DFT results

| Formula | Space group | System | Theory | Remark | Result | experimental value |
|---|---|---|---|---|---|---|
| Cr3Pt5 | P4/mmm | on the lattice of V3Pt5 | HSE | - | N(E) within ~0.2 eV of E_F 0.516 states/eV per atom; spin polarisation in the vicinity of the Fermi level 35.98 %; maximum atom-resolved spin moment 3.453 μ_B | - |
| BiScCl6 | No. 148 | - | RS-DDH | - | calculated electronic band gap 4.58 eV | - |
| vacancy-ordered double perovskite Rb2SeBr6 | - | - | HSE | - | electron band mass 0.41 m₀ | - |
| C2H8ClN5O | P-1 | at 2 GPa | HSE06+BSE | - | lowest direct exciton binding energy 1.514 eV; photon energy of the first optically allowed exciton resonance 4.351 eV; BSE refractive index at 589 nm 1.811 | - |
| Ga6Al2Se5S3 | No. 156 | (0001) in-plane biaxial strain of +3% | DD-RSH-CAM | - | calculated electronic band gap 1.93 eV | - |
| WTa6 | No. 139 | - | EAM (force field) | - | mean atomic volume 17.6 Å3/atom | - |
| K2CdCl4 | C2/m | - | HSE | doubtful: it includes the strain energy of another functional's geometry | ΔE_f -1.69 eV/atom | - |
| Pt3AuAs8 | No. 148 | - | PET-MAD-S 1.6 (machine-learned potential) | - | softest optical mode frequency at q = 0 (negative if unstable) 88.77 cm-1 | - |
| Nb4Ir4Ga2BiSb | No. 82 | [110], [001] shear strain component = +4.5% | GGA-PBEsol | doubtful | electron band mass 0.24 m₀ | - |
| CdGeCl6 | No. 148 | constrained to the CdSnCl6 lattice | GGA-PBEsol | - | calculated lowest direct bandgap 1.567 eV | - |
| ScPd2Sb | No. 225 | - | PBEsol+SOC | - | ΔE_f -0.84 eV/atom | - |
| Li2InBS4 | No. 42 | - | RPA@r2SCAN | doubtful: it includes the strain energy of another functional's geometry | total-energy difference E − E(ordered I-4) 25.05 meV atom⁻¹ | - |
| BaRh3Zn2 | No. 191 | - | HSE | - | Hill-averaged shear modulus G_H 48.43 GPa; VRH Young's modulus 127.1 GPa; stiffness matrix element C11 164.7 GPa; stiffness matrix element C12 76.69 GPa; stiffness matrix element C13 82.98 GPa; stiffness matrix element C33 204.6 GPa | - |
| C14H14Cl2N2OZn | No. 2 | - | HSE06+D3 | - | calculated electronic band gap 2.83 eV | - |
| VPdPt | No. 42 | - | PET-OMat-S (machine-learned potential) | - | Hill-averaged shear modulus G_H 89.39 GPa; VRH Young's modulus 234.2 GPa; highest Γ-point phonon frequency of the simulation cell 231.4 cm-1; total-energy difference E − E(ordered Pmmm) -3.821 meV atom⁻¹; Poisson's ratio (Voigt–Reuss–Hill average) 0.310; longitudinal wave speed c_L in a polycrystal 4.926 km s⁻¹ | - |
| InAt | No. 225 | - | r²SCAN | - | mean atomic volume 44.2 Å3/atom | - |
| BaAg2SiS3Se | Cmm2 | - | DFT-LDA | - | electron band mass 0.19 m₀ | - |
| NaGaCl3Br | No. 1 | - | GGA-PBEsol | without LO-TO splitting | maximum zone-center phonon frequency (no LO-TO splitting) 362 cm-1 | - |
| C3H5NS2 | No. 2 | - | r2SCAN+D3(BJ) | - | lattice parameter a 5.383 Å; unit-cell edge length b 6.410 Å; unit-cell edge length c 7.580 Å; crystallographic density D_x 1.646 g/cc; mean nearest-neighbour distance 1.212 Å | a = 5.484, b = 6.5, c = 7.676 Å (single crystal, 150 K, single-crystal diffraction, on the paper's own axes) |
| Mn6BGe2 | No. 189 | uniaxially strained by +1% along [11-20] | r²SCAN | - | mean transverse normal strain -0.257 % | - |
| WMo2Si2C5 | No. 156 | - | DFT-LDA | - | ΔE_f 0.34 eV/atom | - |
| KNaLiCu3P2 | No. 160 | - | GGA-PBEsol | - | stiffness matrix element C13 26.41 GPa; stiffness matrix element C33 40.35 GPa; stiffness matrix element C44 31.87 GPa; Poisson's ratio (Voigt–Reuss–Hill average) 0.258; longitudinal wave speed c_L in a polycrystal 4.229 km s⁻¹; polycrystalline shear wave velocity 2.414 km s⁻¹ | - |
| Ti2Ru6C | No. 225 | - | DFT-LDA | - | ΔE_f -0.29 eV/atom | - |
| YAl2B5N8 | No. 156 | - | rVV10 | - | ΔE_f -0.33 eV/atom | - |